Computed values

crystal & symmetry & system & expt. & method & remark & result \\
\hline
Nb5Mo3 intermetallic & R32, #155 & - & - & DFT (LDA) & - & cell volume per atom 16.9 Å3/atom \\
HfZrSi2O8 & I-4m2 & - & - & DFT (r2SCAN) & - & single-crystal elastic constant C33 490.5 GPa; single-crystal elastic constant C44 113.0 GPa \\
MnSb2Si & P3m1, #156 & ε_biax = +3% in the (0001) plane & - & DFT (LDA) & - & cell volume per atom 26.3 Å3/atom \\
Ru4GeSn3 & R3 & - & - & PET-MAD-S 1.6 (machine-learned potential) & - & lowest zone-centre optic mode frequency (negative when imaginary) 83.34 cm-1 \\
PtCo7Ge7Si & Cm & -2% biaxial strain in the (010) plane & - & DFT-PBEsol & - & cell volume per atom 12.9 Å3/atom \\
Ge2SSe & - & sheet & - & DFT-PBEsol & - & computed electronic band gap 0.99 eV \\
Cu3Se2 & Cmm2 & - & Cu3Se2 (P-421m): volume = 17.56 Å³/atom (diffraction) & PET-MAD-S 1.6 (machine-learned potential) & - & cell volume per atom 17.3 Å3/atom \\
ordered Ga0.5Al0.5 & R-3m, #166 & - & - & PBE+D3(BJ) & - & formation energy 0.03 eV/atom \\
CaSrNF & R3m & +1% biaxial strain in the (0001) plane, other dimensions held & - & HSE06@PBE & - & computed electronic band gap 2.87 eV \\
Fe4Co3Pd intermetallic & Im-3m, #229 & - & - & DFT (LDA) & - & total magnetic moment per atom 2.04 μB/atom \\
α-beryllium sulphate & - & ε_[110] = -2%, uniaxial & unstrained BeSO4 (tetragonal, I-4): a = 4.493, c = 6.894 Å, density = 2.5 g/cm³ (298 K) & DFT-PBEsol & - & c 6.969 Å; density 2.494 g/cm^3; ⟨d_NN⟩ 1.500 Å; min. O–1NN distance 1.476 Å; longest O–neighbour distance in the first coordination sphere 1.621 Å; mean transverse strain ε_trans 0.164 % \\
Li2FBr & Pmmn & - & - & PET-MAD-S 1.6 (machine-learned potential) & - & cell volume per atom 14.5 Å3/atom \\
Na2GeO3 & Cmc21 & -1.5% biaxial strain in the (001) plane & - & HSE06@PBE & - & computed electronic band gap 4.97 eV \\
antiperovskite AlCLa3 & - & +3% equibiaxial strain in (001), other strain components zero & - & PBE+D3(BJ) & - & electronic density of states near the Fermi level (within about 0.2 eV) 0.730 states/eV per atom; ΔE vs. the undeformed cell 21.09 meV atom⁻¹; ⟨σ_∥⟩ (tension positive) 3.851 GPa \\
PbFCl-type BaBrF & - & ε_[110] = -2.4%, uniaxial & - & DFT-PBE & - & ΔE vs. the undeformed cell 2.433 meV atom⁻¹; axial stress under uniaxial loading (tensile positive) -1.268 GPa \\
KNbO6SrZr & P4/nmm, #129 & ε_biax = +0.75% in the (001) plane & - & DFT (r2SCAN) & - & computed electronic band gap 1.38 eV \\
Zn2SSe & F-43m & - & - & Stillinger-Weber (force field) & - & cell volume per atom 21.4 Å3/atom \\
rutile-type rhenium(IV) oxide & - & - & ReO2 (phase not stated): formation enthalpy = -424.7 kJ/mol (298 K) & vdW-DF & - & formation energy -1.54 eV/atom \\
ZrCd2 intermetallic & Fd-3m, #227 & in the ZrZn2 lattice & - & DFT-PBEsol & - & ⟨d_NN⟩ 2.724 Å; average of the 6 shortest interatomic distances from the Cd site 2.576 Å \\
C3NTi4 & Pm-3m, #221 & - & - & DFT-PBE & doubtful: it includes the strain energy of another functional's geometry & formation energy -1.13 eV/atom \\
CGeSiSn & Pmm2, #25 & at 20 GPa & - & PET-OMat-S (machine-learned potential) & - & cell volume per atom 15.7 Å3/atom \\
ReS2Se2Ta & P3m1, #156 & - & - & rev-vdW-DF2 & - & computed electronic band gap 0.00 eV \\
tantalum tin selenide TaSnSe4 & P-6m2, #187 & - & - & PBE+D3(BJ) & - & density 7.484 g/cm^3; ⟨d_NN⟩ 2.675 Å; lattice parameter along the a axis 3.581 Å; c 12.30 Å; average of the 6 shortest interatomic distances from the Ta site 2.629 Å \\
ordered Ga0.5Al0.5P0.25As0.75 & P-4m2, #115 & ε_biax = -1% in the (001) plane & - & DFT (r2SCAN) & without LO-TO splitting & highest Γ-point phonon frequency 434 cm-1 \\